## Pt2CdZn, (110) film, about 8 Å thick
DFT-PBEsol results
unit cell dimension a: 4.100 Å
cell length b: 7.295 Å
nearest-neighbor distance averaged over all atoms: 2.641 Å
thickness excluding van der Waals radii: 6.557 Å

## YSc3AlN5 in Imm2
DFT-PBEsol results
unit cell dimension a: 3.159 Å
cell length b: 4.545 Å
c-axis lattice parameter: 15.83 Å

## trigonal Si2CGe in P3m1
DFT-PBEsol results
unit cell dimension a: 3.417 Å
c-axis lattice parameter: 11.82 Å

## AlInSTe2, 2D sheet
DFT-PBE results
unit cell dimension a: 3.914 Å
nearest-neighbor distance averaged over all atoms: 2.725 Å
thickness excluding van der Waals radii: 6.719 Å
mean interatomic distance between indium and its 6 nearest neighbouring atoms: 2.961 Å

## WN in P3m1, O substituting for N, under +1.2% of biaxial strain in the (0001) plane, 1 in 18
DFT-PBE results
unit cell dimension a: 2.906 Å
c-axis lattice parameter: 2.919 Å
average bond length at the dopant site (6 nearest neighbors): 2.346 Å
relative variation of the volume per atom: 1.480 %

## tetragonal Zr3HfO8 in P-42m, Y substitutional on Zr (site 1 of 2), on 1 of 6 sublattice sites
DFT-PBE results
unit cell dimension a: 5.167 Å
c-axis lattice parameter: 5.246 Å
average bond length at the dopant site (4 nearest neighbors): 2.270 Å
relative variation of the volume per atom: 1.906 %

## orthorhombic SnCdLi2S4 in Pmn21
DFT-PBEsol results
unit cell dimension a: 7.941 Å
cell length b: 6.935 Å
c-axis lattice parameter: 6.492 Å
D_calc: 3.467 g/cc
nearest-neighbor distance averaged over all atoms: 2.413 Å
mean interatomic distance between tin and its 4 nearest neighbouring atoms: 2.406 Å
expt.: a = 7.955, b = 6.968, c = 6.489 Å (296 K, diffraction, on the paper's own axes)

## cubic Fe in Fm-3m
DFT-PBEsol results
remark: doubtful
unit cell dimension a: 3.405 Å
D_calc: 9.395 g/cc
nearest-neighbor distance averaged over all atoms: 2.408 Å
mean interatomic distance between iron and its 12 nearest neighbouring atoms: 2.408 Å
expt.: a = 3.59 Å (γ, fcc); Fe (Im-3m): density 7.86 g/cm³ (pure)

## trigonal Al3CuPt in P3m1
DFT-PBE results
unit cell dimension a: 4.235 Å
c-axis lattice parameter: 5.072 Å

## α-quartz GeO2, Al substitutional on Ge, 16.7% Al doping
DFT (LDA) results
unit cell dimension a: 4.937 Å
c-axis lattice parameter: 5.617 Å
average bond length at the dopant site (4 nearest neighbors): 1.751 Å
relative variation of the volume per atom: 0.683 %

## wurtzite HgSe in P63mc
DFT-r2SCAN results
unit cell dimension a: 4.378 Å
c-axis lattice parameter: 7.163 Å
D_calc: 7.808 g/cc
nearest-neighbor distance averaged over all atoms: 2.680 Å
shortest nearest-neighbor distance: 2.680 Å
expt.: HgSe (zincblende, F-43m): density 8.24 g/cm³

## dolomite MgCaC2O6 in R-3
DFT-r2SCAN results
unit cell dimension a: 4.817 Å
c-axis lattice parameter: 15.90 Å
expt.: a = 4.806, c = 16.006 Å (dolomite)